Simulation summary

sudovikovite (PtSe2), arsenic dopant on a selenium site (As_Se), +1.6% biaxial strain in the (0001) plane, 1/18 doping | DFT (LDA) | near-Fermi-level density of states (DOS, window half-width ≈ 0.4 eV) 0.255 states/eV per atom
zinc-blende SnC (space group F-43m), (110) surface, 9.0 Å film, hydrogen-capped | DFT (PBE) | E_vac − E_VBM 4.54 eV
MgGe5O6 (space group Pmm2) | r2SCAN+rVV10 | hole effective mass (harmonic mean over directions) 0.914 mₑ
Co3Cu3Al2 (space group R-3m), (10-10) surface, 4.7 Å film | DFT (PBEsol) | near-Fermi-level density of states (DOS, window half-width ≈ 0.2 eV) 0.800 states/eV per atom | spin polarization around the Fermi energy -46.18 % | maximum atom-resolved spin moment 1.399 μB
β-InSe, nanosheet, 3-layer slab | hybrid DFT (HSE06) | E_vac − E_VBM 5.92 eV
GeSi5N8 (space group I-4), Ga substituting for Si (site 1 of 2), 1 in 10 | MACE-MPA-0 (machine-learned potential) | ΔE_sub 2.21 eV
tetragonal Ba3CaF4Cl4 (space group No. 107) | DFT (PBE) | calculated density 4.061 g cm⁻³ | average distance from each atom to its closest neighbor 2.708 Å | length of lattice vector a 6.125 Å | c 14.60 Å | mean nearest-neighbour (NN) distance of calcium for a coordination number of 4 2.312 Å | mean nearest-neighbour (NN) distance of barium for a coordination number of 4 2.700 Å
trigonal TiMoS2Se2 (space group No. 156), neutral titanium-on-molybdenum antisite defect (Ti_Mo), relative to the pure elements, supercell of 24 atoms | DFT (LDA) (remark: doubtful: it includes the strain energy of another functional's geometry) | E_form -0.60 eV
monoclinic FeTaO4 (space group No. 12) | DFT (PBEsol) | magnetic moment per atom 0.82 Bohr magnetons per atom
hexagonal MoN (space group No. 194), niobium dopant on a molybdenum site (Nb_Mo) (site 2 of 2), 1/16 substitution | DFT (PBE) | length of lattice vector a 2.864 Å | c 11.43 Å | average of the 6 shortest interatomic distances from the doping site 2.230 Å | relative change in volume per atom 0.421 %
rhombohedral Cs4NaLiGa2Cl12 (space group No. 160) | DFT (PBE) | electron effective mass 0.80 mₑ
cubic CsScBr3 (space group No. 221) | DFT (PBEsol) | near-Fermi-level density of states (DOS, window half-width ≈ 0.4 eV) 0.529 states/eV per atom | modulus of rigidity (Hill average) 17.48 GPa | isotropic Young's modulus in the Voigt–Reuss–Hill (VRH) scheme 44.47 GPa | C11 67.38 GPa | C12 15.07 GPa | C44 13.27 GPa
rhombohedral MgZn4Te5 (space group No. 160) | WC | electron effective mass 0.09 mₑ
monoclinic CdFeCl4 (space group No. 12), nanosheet, 1-layer | rev-vdW-DF2 | near-Fermi-level density of states (DOS, window half-width ≈ 0.2 eV) 0.648 states/eV per atom | spin polarization around the Fermi energy -100 % | maximum atom-resolved spin moment 3.508 μB
tetragonal Ag2InGaTe4 (space group No. 82), germanium dopant on a gallium site (Ge_Ga), 1/4 substitution | DFT (LDA) (remark: doubtful) | ΔE_sub 1.12 eV
strontianite (SrCO3) (space group Pnma), (001) surface, 4.2 Å film | LAK | E_vac − E_VBM 5.31 eV
GeTe, sheet | DFT (PBEsol) | E_vac − E_VBM 4.06 eV
rhombohedral La4HfTi3O14 (space group No. 166) | DFT (PBEsol) (remark: doubtful: it includes the strain energy of another functional's geometry) | E_form -3.41 eV atom⁻¹
orthorhombic In3AlAsP2Sb (space group No. 46) | DFT (r2SCAN) | average volume per atom 27.2 Å^3/atom
MgO (space group Fm-3m), (001) surface, 4.2 Å film | DFT (PBEsol) | average distance from each atom to its closest neighbor 2.106 Å | film thickness (nucleus to nucleus) 2.167 Å | minimum nearest-neighbour distance 2.106 Å
monoclinic YTh3P7Cl (space group No. 6), middle pair | r2SCAN+SOC | near-Fermi-level density of states (DOS, window half-width ≈ 0.4 eV) 0.125 states/eV per atom
orthorhombic CdZnO2 (space group No. 26) | r2SCAN+D3(BJ) (remark: doubtful: it includes the strain energy of another functional's geometry) | E_form -1.37 eV atom⁻¹
wurtzite ZnO, (10-10) slab, t_film = 11.4 Å | PBE+D3 | E_vac − E_VBM 5.81 eV; vs experiment: ionisation energy 7.82 eV ((10-10) face)
monoclinic InGaAl2N4 (space group No. 6) | DFT (PBE) | calculated density 5.032 g cm⁻³ | average distance from each atom to its closest neighbor 1.936 Å | length of lattice vector a 5.266 Å | unit-cell parameter b 3.246 Å | c 5.687 Å | ∠(a, c) of the conventional cell 90.18 deg
orthorhombic Ni2GeSi (space group No. 31), (100) slab, t_film = 5.0 Å | DFT (PBE) | E_vac − EF 4.62 eV
tetragonal GeSc2Te4 (space group No. 119), (100) slab, t_film = 5.9 Å | DFT (LDA) | E_vac − E_VBM 5.28 eV
Ga4TeSe2S (space group P3m1), I substituting for Te, 1 in 4 | PBE+D3(BJ) (remark: doubtful: the k-mesh, or the interpolation on it, may be too coarse) | average of the 3 shortest interatomic distances from the doping site 2.770 Å
VTaNbC3 (space group P3m1), Ti substituting for Nb, 1 in 4 | DFT (LDA) (remark: doubtful: the cells may differ in a second way, such as a distortion that only some of them made, so their differences needn't come from the stated change) | near-Fermi-level density of states (DOS, window half-width ≈ 0.4 eV) 0.378 states/eV per atom
Pt2Mo-type VNi2 (space group No. 71), (010) slab, t_film = 8.8 Å | DFT (PBEsol) | near-Fermi-level density of states (DOS, window half-width ≈ 0.2 eV) 1.268 states/eV per atom
CdCl2-type CoCl2 (space group No. 166), nanosheet, 3-layer slab | rev-vdW-DF2 | E_vac − E_VBM 6.37 eV
monoclinic Al4P3As (space group No. 8), neutral arsenic-on-aluminum antisite defect (As_Al) (site 1 of 4), relative to the pure elements, supercell of 48 atoms | revTPSS (remark: doubtful: it includes the strain energy of another functional's geometry) | E_form 2.67 eV
monoclinic NbTe2 (space group C2/m), neutral Te vacancy (site 2 of 3), 27-atom cell | DFT (PBEsol) | average nearest-neighbor outward relaxation at the defect site 0.129 Å | maximum host-atom displacement 0.211 Å